compound	symmetry	case	theory	result	lab value
LuCu5	F-43m	-	PBE+D3	density of electronic states g(E) within roughly 0.4 eV on either side of the Fermi level 0.485 states/eV per atom	-
L21 Co2MnGa	-	neutral Ga_Co center, 32-atom host supercell, chemical potentials taken from the elemental phases	DFT (PBE)	formation energy E_f 0.9 eV	-
WS2	P63/mmc, no. 194	ultrathin sheet, 2 ML	MS2	calculated band gap Eg 1.5 eV	WS2 (2H, P63/mmc): optical gap 1.99 eV (monolayer, film, photoluminescence)
c-BN	-	(110)-oriented surface, 3.8-Å-thick slab	PW91	calculated band gap Eg 0.5 eV	bulk BN (cubic, F-43m): band gap 6.36 eV (indirect)